Calculated properties

SevenNet-l3i5+D3(BJ) (machine-learned potential) gives SrCaTiSnO₆ (P4mm) a formation energy per atom of -2.7 eV atom⁻¹.
rev-vdW-DF2 predicts that MoReTe4 (P-6m2) (remark: doubtful) has a formation energy per atom of 0.0 eV atom⁻¹.
PBEsol gives LaB₁₂Si (P4/mmm) a formation energy per atom of 0.0 eV atom⁻¹.
MACE-MPA-0 (machine-learned potential) gives Fe7Ru (Im-3m) a formation energy per atom of 0.1 eV atom⁻¹.
PET-OMAD-S (machine-learned potential) predicts that SbNbSe₄ (Cmmm) has a formation energy per atom of -0.3 eV atom⁻¹.
PBE predicts that Pb₃HfSn₂O₉ (Cmmm) has a formation energy per atom of -1.6 eV atom⁻¹.
rSCAN predicts that Sr₂SnNbO₆ (P4/mmm) has a formation energy per atom of -2.7 eV atom⁻¹.
r²SCAN+rVV10 gives Mo2SSe3 (P-6m2) a formation energy per atom of -0.8 eV atom⁻¹.
MACE-MPA-0 (machine-learned potential) gives Li6CSe (P-6m2) a formation energy per atom of -0.3 eV atom⁻¹.
PBE gives Mn2AlP2 (Cmmm) a formation energy per atom of 0.0 eV atom⁻¹.
PBE predicts that YLaAl₂O₆ (P-3m1) has a formation energy per atom of -3.1 eV atom⁻¹.
PET-OMat-S+D3(BJ) (machine-learned potential) predicts that Cu₂GaAlTe₄ (I-4) has a formation energy per atom of -0.2 eV atom⁻¹.
PBEsol predicts that AlInAs2 (P3m1) has a formation energy per atom of -0.1 eV atom⁻¹.
PBEsol gives YMg₂ (P6/mmm) a formation energy per atom of -0.1 eV atom⁻¹. Experimentally, YMg2 (P63/mmc) has a formation enthalpy of -36.01 kJ/mol (calorimetry).
r²SCAN gives HfWO₅ (Pmm2) (remark: doubtful: it includes the strain energy of another functional's geometry) a formation energy per atom of -2.8 eV atom⁻¹.
PET-MAD-S 1.6 (machine-learned potential) gives TiNbCSi (R3m) a formation energy per atom of -0.7 eV atom⁻¹.